First-principles data

| crystal | space group | system | theory | remark | result | measured |
|---|---|---|---|---|---|---|
| Cu3WAs2 | P-4m2 | - | HSE06 hybrid DFT | - | bulk modulus K 135 GPa | - |
| HgF | I4/mmm | - | rVV10 | - | lowest q = 0 optical phonon frequency ν_opt (minus sign if imaginary) 43.03 1/cm | - |
| SrCaNCl | P63mc | - | DFT-LDA | doubtful: it includes the strain energy of another functional's geometry | ΔHf -1.8 eV per atom | - |
| MgTe | Fm-3m | at 1 GPa | GAM | - | mean atomic volume 27 Å3/atom | MgTe (P63mc) at ambient pressure: volume 33.00 Å³/atom (diffraction) |
| LiRh | P-6m2 | - | r2SCAN+SOC | - | near-Fermi-level density of states (DOS, window half-width ≈ 0.2 eV) 0.823 states/eV per atom | - |
| titanium(IV) oxide(H) | - | - | GGA-PBEsol | without LO-TO splitting | highest-frequency Γ mode without LO–TO splitting 825 1/cm | TiO2 (rutile, P42/mnm): highest zone-centre phonon 826 cm⁻¹ (Raman-active B2g mode) |
| Sr3Sc2O6 | I4/mmm | - | vdW-DF3-opt1 | - | mean atomic volume 15 Å3/atom | - |
| Rb2HOCl | P21/m | - | DFT-LDA | - | conduction-band effective mass 0.41 mₑ | - |
| MgIn2PbCl6 | R3 | - | TASK | - | theoretical energy gap 4.8 eV | - |
| W2VC3 | Cm | - | r2SCAN meta-GGA | - | electron-phonon coupling constant λ 0.564; conduction-electron mean free path at 300 K 3.695 nm | - |
| Ir4Cu | I4/m | - | DFT-LDA | - | near-Fermi-level density of states (DOS, window half-width ≈ 0.4 eV) 0.890 states/eV per atom | - |
| Y2Fe2Ga | Immm | on the lattice of Y2Ru2Ga | GGA-PBEsol | - | near-Fermi-level density of states (DOS, window half-width ≈ 0.2 eV) 1.063 states/eV per atom; electron spin polarization in an energy window around EF -24.72 %; maximum spin magnetic moment on a single atom 1.310 Bohr magnetons | - |